SnSiO$_3$ [P2/c]; PBEsol; formation energy: -2.22 eV per atom
KGeP [R3m], (11$\bar{2}$0) face, slab: large; the study of adsorption in HSE06+D4 (starting from r2SCAN's structures); adsorption energy of H by HSE06+D4: -0.43 eV
LuCu2O4 [I41/a], (112) surface; r2SCAN+U+rVV10 (remark: may be polar); surface energy: 1.97 J/m²
MnAlSi [I4mm]; RPA on RPBE's orbitals, for r2SCAN's lowest face; surface energy by the RPA: 2.06 J/m²
Ti$_{33}$N$_{40}$ [P$\bar{1}$], (001) face; r2SCAN; surface energy: 1.29 J/m²
MgMn$_3$Au$_2$Te$_{12}$ [P2$_1$]; r2SCAN; volume: 28.2 Å³ per atom
Rh$_3$Sn$_2$B [P6/mmm]; PBEsol; volume: 15.9 Å³ per atom
Ca$_7$Cu$_{16}$PdO$_{32}$ [P2]; r2SCAN+U; density: 5.25 g/cm³; energy above competing phases: 36 meV/atom; states at Fermi level: 0.12 per eV per atom
TaMo2Ga2B4 [Pmma]; r2SCAN; magnetic moment: 0.00 μB per atom
Sc$_3$Al$_5$O$_{12}$ [Ia$\bar{3}$d], (100) face; r2SCAN (remark: may be polar); surface energy: 2.57 J/m²
Co$_2$MnN$_3$ [Imm2], (031) face; r2SCAN; surface energy: 1.40 J/m²
LiAlGeTe$_4$ [I$\bar{4}$]; r2SCAN+rVV10; volume: 31.0 Å³ per atom
Hf2Ni [I4/mcm]; r2SCAN; root-mean-square Fermi velocity: 2.22 10⁵ m/s; plasma frequency along a: 1.87 eV; plasma frequency along b: 1.87 eV; plasma frequency along c: 2.29 eV
BiInF8 [C2], (001) surface; HSE06, as a correction to r2SCAN+rVV10 (remark: the crystal distorts in a learned potential); ionisation energy by HSE06: 11.18 eV; electron affinity by HSE06 at the most stable face: 7.58 eV
CaLa$_4$Si$_3$O$_{13}$ [P$\bar{3}$]; r2SCAN+rVV10; bulk modulus: 129 GPa
ZnInSnN3 [Pnnm]; r2SCAN; formation energy: -0.07 eV per atom
Zr$_3$Co$_4$Si$_4$ [I4/mmm]; LDA; shear modulus: 115 GPa; Young's modulus: 290 GPa
LaPd$_3$S$_4$ [Pm$\bar{3}$n]; r2SCAN; formation energy: -1.12 eV per atom
Bi$_{12}$CdO$_{20}$ [I23]; r2SCAN; formation energy: -1.20 eV per atom
Cs$_2$Ga$_2$O(BO$_3$)$_2$ [P2$_1$/c]; r2SCAN; volume: 16.3 Å³ per atom; vs measured: volume 16.25 Å³/atom (295 K, diffraction)
Li$_2$MnP$_4$O$_{12}$ [Pnma]; r2SCAN+U; magnetic moment: 0.00 μB per atom
Ba$_6$Ti$_3$Te$_2$O$_{18}$ [R$\bar{3}$m]; r2SCAN; volume: 13.6 Å³ per atom
Bi$_2$OF$_4$ [Cmcm]; r2SCAN+rVV10; formation energy: -2.32 eV per atom
TlAl$_3$(BO$_3$)$_4$ [C2/c]; r2SCAN+rVV10; electron effective mass: 0.77 electron masses
zinc aluminate spinel; HSE06; calculated band gap: 5.99 eV
CaLa$_2$ZrO$_6$ [P2$_1$/c]; r2SCAN; shear modulus: 65 GPa; Young's modulus: 169 GPa
K$_2$Ni$_2$Si$_2$O$_7$ [P$\bar{3}$1m], metal: K; r2SCAN+U; reduction limit against K: 1.74 V; capacity for K of the first step of reduction: 147 mAh/g; oxidation limit against K: 3.16 V; capacity for K of the first step of oxidation: 48 mAh/g
Li$_3$YPt$_2$In$_2$ [P$\bar{4}$m2]; PBEsol; density: 8.67 g/cm³; energy above competing phases: 31 meV/atom; states at Fermi level: 0.58 per eV per atom
Gd2W4O15 [P21/c]; r2SCAN; bulk modulus: 48 GPa
MgMn$_5$O$_6$ [P2$_1$]; r2SCANh; formation energy: -2.15 eV per atom
Ti$_3$C$_2$O$_2$ [R$\bar{3}$m], (0001) face; r2SCAN+rVV10; work function: 5.94 eV
NbSe [P-43m]; r2SCAN; density: 7.45 g/cm³; energy above competing phases: 261 meV/atom; cohesive energy: 5.12 eV/atom